Computed values

Compound; Symmetry; Method; Atomic volume [A^3/atom]; experiment
Li2NaNbSe4; C2, No. 5; r2SCAN+rVV10; 21.7; -
Mo2NaO8Tb; I-4, No. 82; DFT-r2SCAN; 12.7; -
Cs2H2Tl; R-3m, No. 166; DFT-r2SCAN; 35.9; -
AsSbTe3; P-3m1, No. 164; rev-vdW-DF2; 30.9; -
BrInPbSe; R3m, No. 160; r2SCAN+rVV10; 31.6; -
B3BeLiMo; P3m1, No. 156; DFT-r2SCAN; 9.6; -
KCaCl3; Pm-3m; DFT-HSE06; 31.1; -
Zr10Au3Al3; Fmm2; DFT (LDA); 19.4; -
BaI4; P21/c; r2SCAN+rVV10; 43.5; -
TiP-type AsHf; -; DFT-r2SCAN; 19.8; -
BaSrH3; Pm-3m; BEEF-vdW; 21.2; -
HfLi8O6; R-3, No. 148; DFT-HSE06; 8.7; -
Sr2(CO3)(SO3); Pm; DFT-r2SCAN; 13.7; -
RaIrSb; P213; DFT-PBEsol; 29.5; -
Mg2Ru2Sn; I4/mmm, No. 139; DFT-r2SCAN; 16.6; -
Al4AuLaSi2; R-3m, No. 166; DFT-r2SCAN; 20.4; -
Cu2S3Zr; Pmma, No. 51; DFT-r2SCAN; 18.1; -
BiO2Pb2; P2_1/m, No. 11; rev-vdW-DF2; 25.1; -
H2NaPd7; Fm-3m, No. 225; DFT-r2SCAN; 12.7; -
AgSb2Y; P4/nmm, No. 129; DFT-r2SCAN; 24.6; -
In2K2S4Si; P2_12_12, No. 18; DFT-r2SCAN; 29.9; -
LiIn2P2; R-3m; DFT-r2SCAN; 23.0; -
F5Ga2Li; C2, No. 5; DFT-r2SCAN; 16.7; -
calcium bromide chloride (CaBrCl); Pca2_1, No. 29; DFT-r2SCAN; 28.1; -
titanium monosilicide (TiSi); Cmcm, No. 63; DFT-r2SCAN; 14.8; -
BInN2; R-3m, No. 166; DFT-HSE06; 12.4; -
Ge3HoPd4; P4/mmm, No. 123; DFT-r2SCAN; 17.4; -
AlCdSbTe; R3m, No. 160; DFT-r2SCAN; 32.0; -
rubidium perchlorate (RbClO4); I4_1/amd, No. 141; DFT-r2SCAN; 16.3; RbClO4 (Pnma): volume 16.82 Å³/atom (diffraction)
AgBr3Ge; R3c, No. 161; r2SCAN+rVV10; 29.4; -
H5IO3; P2_1, No. 4; r2SCAN+D4; 11.5; -
Ca3Hf2O12Ta2; Pn-3, No. 201; DFT-r2SCAN; 13.1; -